* MoSSe, nanosheet: GFN1-xTB (tight binding) (remark: without LO-TO splitting) highest Γ-point phonon frequency 321 cm^-1
* akimotoite (MgSiO3), -1.5% biaxial strain in the (0001) plane: rigid-ion Morse (force field) (remark: without LO-TO splitting) highest Γ-point phonon frequency 932 cm^-1 [lab value: unstrained MgSiO3 (R-3): highest zone-centre phonon = 802 cm⁻¹ (powder, 293 K, Raman spectroscopy)]
* ordered GaP0.8Sb0.2 (space group I-4, tetragonal): GFN1-xTB (tight binding) (remark: without LO-TO splitting) highest Γ-point phonon frequency 337 cm^-1
* TaNiAl2 (space group I4/mmm, tetragonal): SevenNet-l3i5 (machine-learned potential) (remark: without LO-TO splitting) highest Γ-point phonon frequency 360 cm^-1
* FeBr2, nanosheet, +1% biaxial strain in its plane: LDA (remark: without LO-TO splitting) highest Γ-point phonon frequency 244 cm^-1
* VFeSb (space group F-43m, cubic): r²SCAN (remark: without LO-TO splitting) highest Γ-point phonon frequency 281 cm^-1
* ordered In0.5Ga0.5P (space group P3m1, trigonal), +1.6% biaxial strain in the (0001) plane, other dimensions held: MACE-MPA-0 (machine-learned potential) (remark: without LO-TO splitting) highest Γ-point phonon frequency 328 cm^-1 [lab value: unstrained In0.5Ga0.5P (alloy, F-43m): highest zone-centre phonon = 372 cm⁻¹ (infrared transmission)]
* FeSi-type OsSi, +1% biaxial strain in the (111) plane: GGA-PBEsol (remark: without LO-TO splitting) highest Γ-point phonon frequency 480 cm^-1
* Al2PAs (space group P-4m2), on the lattice of Ga2PAs: GGA-PBEsol (remark: without LO-TO splitting) highest Γ-point phonon frequency 421 cm^-1
* B1 GaAs: PET-MAD-S 1.6 (machine-learned potential) (remark: without LO-TO splitting) highest Γ-point phonon frequency 114 cm^-1 [lab value: GaAs (F-43m): highest zone-centre phonon = 268.2 cm⁻¹ (far-infrared ellipsometry)]
* cubic SrTiO3 (space group Pm-3m, cubic), +3% biaxial strain in the (001) plane: rigid-ion Morse (force field) (remark: without LO-TO splitting) highest Γ-point phonon frequency 707 cm^-1 [lab value: unstrained SrTiO3 (cubic perovskite, Pm-3m): highest zone-centre phonon = 544 cm⁻¹ (single crystal, 300 K, infrared ellipsometry)]
* Pt2Fe3 (space group Immm, orthorhombic): MACE-MPA-0 (machine-learned potential) (remark: without LO-TO splitting) highest Γ-point phonon frequency 201 cm^-1